Computed values

crystal & symmetry & system & functional & remark & result & measured \\
\hline
CaMg2Ir & Cmcm & In substituting for Mg, 1 in 16 & PET-MAD-S 1.6 (machine-learned potential) & - & substitution energy -0.47 eV & - \\
TaRu$_{5}$Al$_{4}$ & #123 & - & N12 & - & density of states within about 0.4 eV of the Fermi level 0.576 states/eV per atom & - \\
HfTiZn$_{2}$ & #225 & substitutional Hg impurity at the Zn site (HgZn), 1 in 16 & HSEsol & - & density of states within about 0.4 eV of the Fermi level 0.375 states/eV per atom & - \\
monoclinic V$_{6}$C$_{5}$ & #12 & - & HSE06 hybrid DFT & doubtful: it includes the strain energy of another functional's geometry & formation energy -0.72 eV/atom & - \\
FeSi-type PtAl & - & substitutional Mg impurity at the Al site (MgAl), 1 in 16 & DFT (PBEsol) & - & density of states within about 0.4 eV of the Fermi level 0.282 states/eV per atom & - \\
HgZn$_{3}$SSe$_{3}$ & #8 & - & r2SCAN meta-GGA & - & formation energy -0.71 eV/atom & - \\
(100)-oriented CsCuSe surface & #63 & 5.4 Å film & r2SCAN+rVV10+SOC & doubtful: it includes the strain energy of another functional's geometry & surface energy 0.28 J/m2 & - \\
(100)-oriented EuCoGe$_{3}$ surface & #107 & 4.2 Å film & HSE06 hybrid DFT & doubtful: it includes the strain energy of another functional's geometry & surface energy 0.74 J/m2 & - \\
Cd4SSeTe2 & I-42m & - & B1WC & - & calculated widest gap near the Fermi level 1.280 eV; calculated gap between filled and empty levels 1.280 eV & - \\
(11$\bar{2}$0)-oriented CdGaSbSe surface & #160 & 15.1 Å film & HISS+SOC & doubtful: it includes the strain energy of another functional's geometry & surface energy 0.46 J/m2 & - \\
(11$\bar{2}$0)-oriented Mn$_{3}$Fe$_{2}$Co$_{2}$ surface & #160 & 6.0 Å film & MACE-MPA-0 (machine-learned potential) & - & surface energy 2.60 J/m2 & - \\
ZrCl$_{2}$I$_{2}$ & #13 & substitutional Se impurity at the Cl site (SeCl), 1 in 12 & rVV10 & - & net spin moment of the cell 1 μB; largest spin moment on one atom 0.362 μB & - \\
(110)-oriented Au$_{3}$AgCu$_{2}$ surface & #123 & 8.0 Å film & r2SCAN meta-GGA & doubtful & density of states within about 0.2 eV of the Fermi level 0.340 states/eV per atom & - \\
Fe$_{4}$Pt$_{2}$Ni & #107 & - & PBEsol+DMFT & - & largest lasting moment of a d shell in the paramagnet 2.210 μB; largest instantaneous moment of a d shell 2.579 μB & - \\
LaAgF$_{4}$ & #123 & - & PET-MAD-S 1.6 (machine-learned potential) & - & formation energy -3.35 eV/atom & - \\
GeSe2 & I-42d & Zn substituting for Ge, 1 in 10 & r2SCAN+rVV10 & doubtful: the moment doesn't fit the electron count, so bands are partly filled on this k-mesh & net spin moment of the cell 1.772 μB; largest spin moment on one atom 0.172 μB & - \\
Cu$_{2}$HgSnS$_{4}$ & #121 & substitutional Pb impurity at the Cu site (PbCu), 1 in 8 & HSE06 hybrid DFT & - & calculated widest gap near the Fermi level 0.616 eV; calculated gap between filled and empty levels 0.000 eV & undoped Cu2HgSnS4 (I-42m): optical gap 0.9 eV (at an unstated temperature) \\
(010)-oriented ZrGeO$_{4}$ surface & #14 & 4.7 Å film & WC & doubtful: it includes the strain energy of another functional's geometry & surface energy 1.09 J/m2 & - \\
(10$\bar{1}$0)-oriented Sc$_{4}$PdNi$_{2}$Zn surface & #166 & 3.9 Å film & HSE06 hybrid DFT & - & density of states within about 0.2 eV of the Fermi level 0.451 states/eV per atom & - \\
Y$_{4}$RuPt$_{3}$ & #123 & neutral Ru antisite on the Y site (RuY) (14-fold site), 32-atom cell, from the pure elements & DFT (PBEsol) & - & formation energy 3.54 eV & - \\
Ta$_{3}$W$_{3}$Mo & #8 & neutral Ta vacancy defect (VTa) (site 3 of 3), 28-atom cell & DFT-LDA & - & density of states within about 0.4 eV of the Fermi level 0.717 states/eV per atom & - \\
TlCuHfS3 & Cmcm & (110) surface, 10.6 Å film & sX-LDA & - & electron affinity 3.94 eV & - \\
In2GaN3 & C2221 & neutral Ga vacancy, 24-atom cell, from the pure elements & BLYP & doubtful: it includes the strain energy of another functional's geometry & formation energy 6.91 eV & - \\
Zr$_{2}$WTiTe$_{8}$ & #12 & - & r2SCAN+rVV10 & doubtful: it includes the strain energy of another functional's geometry & formation energy -0.66 eV/atom & - \\
Mg3VRh4 & P4/mmm & (110) surface, 4.3 Å film & HSE06 hybrid DFT & - & net magnetic moment 0.06 μB/atom & - \\
V2WMoTe8 & Pmm2 & Se substituting for Te (next to 2 Mo and 1 V), 1 in 16 & HSE06 hybrid DFT & doubtful: the k-mesh, or the interpolation on it, may be too coarse & net spin moment of the cell 3.744 μB; largest spin moment on one atom 1.766 μB & - \\
LaPtAs & P-6m2 & - & r2SCAN meta-GGA & - & calculated band gap 0.00 eV & - \\
InBiO$_{2}$ & #166 & - & DFT-LDA & doubtful & density of states within about 0.4 eV of the Fermi level 0.201 states/eV per atom & - \\
MgPd$_{7}$As$_{2}$Te$_{2}$ & #139 & substitutional Se impurity at the Te site (SeTe), 1 in 4 & HSE06 hybrid DFT & - & density of states within about 0.4 eV of the Fermi level 0.325 states/eV per atom & - \\
(010)-oriented NbVO$_{5}$ surface & #11 & 5.5 Å film & HSE06 hybrid DFT & - & surface energy 0.48 J/m2 & - \\
TiMn$_{2}$O$_{6}$ & #162 & - & GAM & not the ground state; doubtful & mean electron effective mass 0.74 m_e & - \\
NbW$_{2}$Mo$_{4}$ & #69 & - & PET-MAD-S 1.6 (machine-learned potential) & - & volume 16.1 Å³/atom & - \\